compound & symmetry & system & functional & remark & result & measured \\
\hline
Cu$_3$Au & P$\bar{6}$m2, no. 187 & - & PBEsol & - & lattice constant a 2.703 Å; lattice constant c 8.443 Å; density 12.05 g/cm³; mean distance to the nearest neighbour 2.557 Å & - \\
ZnTe & P6$_3$mc, no. 186 & (0001) biaxial strain, ε = +1% & PBEsol & - & lattice constant a 4.334 Å; lattice constant c 20.92 Å; density 5.649 g/cm³; mean distance to the nearest neighbour 2.632 Å; shortest distance from Zn to its first shell of neighbours 2.627 Å; longest distance from Zn to its first shell of neighbours 2.645 Å & unstrained ZnTe (zincblende, F-43m): density 5.65 g/cm³ (300 K) \\
Li$_3$PS$_4$ & I$\bar{4}$2m, no. 121 & at a pressure of 2.5 GPa & PBEsol & - & lattice constant a 5.458 Å; lattice constant c 9.652 Å; density 2.079 g/cm³; mean distance to the nearest neighbour 2.164 Å; shortest distance from P to its first shell of neighbours 2.044 Å; longest distance from P to its first shell of neighbours 2.044 Å & - \\
ordered Ga$_{0.75}$Al$_{0.25}$N & P3m1, no. 156 & - & PBEsol & - & lattice constant a 3.164 Å; lattice constant c 10.28 Å; density 5.445 g/cm³; mean distance to the nearest neighbour 1.924 Å & - \\
antifluorite PtK$_2$Br$_6$ & - & - & PBE & - & lattice constant a 10.56 Å; density 4.239 g/cm³; mean distance to the nearest neighbour 2.775 Å & a = 10.38 Å (K2PtCl6 type (J1_1)), density 4.66 g/cm³ \\
α-quartz SiO$_2$ & P3$_1$21, no. 152 & - & PBE & - & lattice constant a 5.029 Å; lattice constant c 5.518 Å; density 2.476 g/cm³; mean distance to the nearest neighbour 1.625 Å; shortest distance from O to its first shell of neighbours 1.625 Å; longest distance from O to its first shell of neighbours 1.628 Å & a = 4.914, c = 5.405 Å (α-quartz), density 2.65 g/cm³ (β-quartz (low-temperature form, trigonal), 293 K) \\
SrTi2GeO6 & P4/mmm & at 4 GPa & PBEsol & - & lattice constant a 3.841 Å; lattice constant c 7.672 Å; density 5.164 g/cm³; mean distance to the nearest neighbour 2.072 Å; shortest distance from Ti to its first shell of neighbours 1.893 Å; longest distance from Ti to its first shell of neighbours 1.943 Å & - \\
GdAgSiO4 & Pnma & - & PBE+U & - & lattice constant a 11.50 Å; lattice constant b 6.568 Å; lattice constant c 5.355 Å & - \\
GaTlSTe & Fmmm, no. 69 & at a pressure of 1 GPa & r2SCAN & - & lattice constant a 7.176 Å; lattice constant b 10.07 Å; lattice constant c 11.46 Å; density 6.955 g/cm³; mean distance to the nearest neighbour 2.825 Å; mean distance from the Tl site to its 4 nearest neighbours 2.774 Å & - \\
GeSb2Te4 & - & sheet & PBE & - & lattice constant a 4.286 Å; mean distance to the nearest neighbour 3.004 Å; height between the outermost atoms 10.86 Å & - \\
ordered Sn$_{0.25}$Si$_{0.25}$Ge$_{0.5}$ & Pm, no. 6 & - & PBE & - & lattice constant a 7.237 Å; lattice constant b 4.167 Å; lattice constant c 10.19 Å; density 4.736 g/cm³; mean distance to the nearest neighbour 2.487 Å; β of the conventional cell 90.09 ° & - \\
Al$_4$Ti$_8$CN$_3$ & P$\bar{3}$m1, no. 164 & (0001) biaxial strain, ε = -1% & r2SCAN & - & lattice constant a 2.971 Å; lattice constant c 27.43 Å; density 4.317 g/cm³; mean distance to the nearest neighbour 2.264 Å; shortest distance from C to its first shell of neighbours 2.080 Å; longest distance from C to its first shell of neighbours 2.080 Å & - \\
ordered W$_{0.5}$Mo$_{0.5}$Ru$_3$ & P$\bar{6}$m2, no. 187 & [1$\bar{1}$00] axis strained uniaxially by -2.25% & PBE & - & lattice constant a 5.417 Å; lattice constant c 4.381 Å; density 13.03 g/cm³; mean distance to the nearest neighbour 2.696 Å; shortest distance from Ru to its first shell of neighbours 2.694 Å; longest distance from Ru to its first shell of neighbours 2.787 Å & - \\
paraelectric LiNbO3 & R-3c & +0.5% biaxial strain in the (0001) plane & PBE & - & lattice constant a 5.248 Å; lattice constant c 13.73 Å; density 4.497 g/cm³; mean distance to the nearest neighbour 1.999 Å; shortest distance from Li to its first shell of neighbours 2.005 Å; longest distance from Li to its first shell of neighbours 2.005 Å & unstrained LiNbO3 (R-3c): a = 5.138, c = 13.499 Å (diffraction); unstrained LiNbO3 (trigonal 3m, R3c): density 4.64 g/cm³ (single crystal) \\
Ru$_2$AlKO$_6$ & Imm2, no. 44 & (001) biaxial strain, ε = -0.5% & r2SCAN & - & lattice constant a 5.772 Å; lattice constant b 7.171 Å; lattice constant c 5.188 Å; density 5.633 g/cm³; mean distance to the nearest neighbour 1.911 Å; shortest distance from K to its first shell of neighbours 2.297 Å & - \\
Y$_2$GeSiO$_7$ & Cm, no. 8 & - & PBEsol & doubtful & lattice constant a 6.912 Å; β of the conventional cell 101.9 ° & - \\
BN & P6$_3$/mmc, no. 194 & (0001) biaxial strain, ε = -1% & rVV10 & - & lattice constant a 2.491 Å; density 2.297 g/cm³; mean distance to the nearest neighbour 1.438 Å; shortest distance from N to its first shell of neighbours 1.438 Å; longest distance from N to its first shell of neighbours 1.438 Å; strain normal to the (0001) plane -0.168 % & unstrained BN (hexagonal (h-BN), P63/mmc): a = 2.5, c = 6.6 Å; unstrained BN (hexagonal, P63/mmc): density 2.28 g/cm³ \\
Co$_4$HoB & P6/mmm, no. 191 & - & PBE & - & lattice constant a 4.993 Å; lattice constant c 6.817 Å & a = 4.978 Å (CeCo4B type, 298 K) \\
HfS$_2$ & - & 2D sheet & r2SCAN & - & lattice constant a 3.649 Å; mean distance to the nearest neighbour 2.548 Å; height between the outermost atoms 2.866 Å & - \\
layered perovskite MoSr$_2$O$_4$ & - & - & PBEsol & - & lattice constant a 3.879 Å; lattice constant c 12.84 Å; density 5.760 g/cm³; mean distance to the nearest neighbour 2.119 Å; shortest distance from O to its first shell of neighbours 1.940 Å; longest distance from O to its first shell of neighbours 2.099 Å & a = 3.917, c = 12.859 Å (K2NiF4 type, tetragonal, powder X-ray diffraction) \\
Ni$_3$Pd$_3$GeSi$_2$ & P$\bar{6}$, no. 174 & (0001) biaxial strain, ε = -1% & PBEsol & - & lattice constant a 6.088 Å; lattice constant c 3.519 Å; density 9.175 g/cm³; mean distance to the nearest neighbour 2.361 Å; shortest distance from Ni to its first shell of neighbours 2.322 Å; longest distance from Ni to its first shell of neighbours 2.334 Å & - \\
ordered LuTa$_{0.5}$Nb$_{0.5}$O$_4$ & P2, no. 3 & [100] axis strained uniaxially by -1.5% & PBE & - & lattice constant a 5.023 Å; lattice constant b 5.535 Å; lattice constant c 5.295 Å; density 8.520 g/cm³; mean distance to the nearest neighbour 1.974 Å; shortest distance from Lu to its first shell of neighbours 2.252 Å & - \\
MnVB$_4$ & Pmmm, no. 47 & (100) biaxial strain, ε = +2.4% & PBE & - & lattice constant a 2.973 Å; lattice constant b 3.077 Å; lattice constant c 5.283 Å; density 5.123 g/cm³; mean distance to the nearest neighbour 1.926 Å; shortest distance from Mn to its first shell of neighbours 2.308 Å & - \\
TaTiSr$_2$O$_6$ & P4/mmm, no. 123 & (001) biaxial strain, ε = +1.5% & PBEsol & - & lattice constant a 4.027 Å; lattice constant c 7.879 Å; density 6.500 g/cm³; mean distance to the nearest neighbour 2.135 Å; shortest distance from O to its first shell of neighbours 1.966 Å; longest distance from O to its first shell of neighbours 2.013 Å & - \\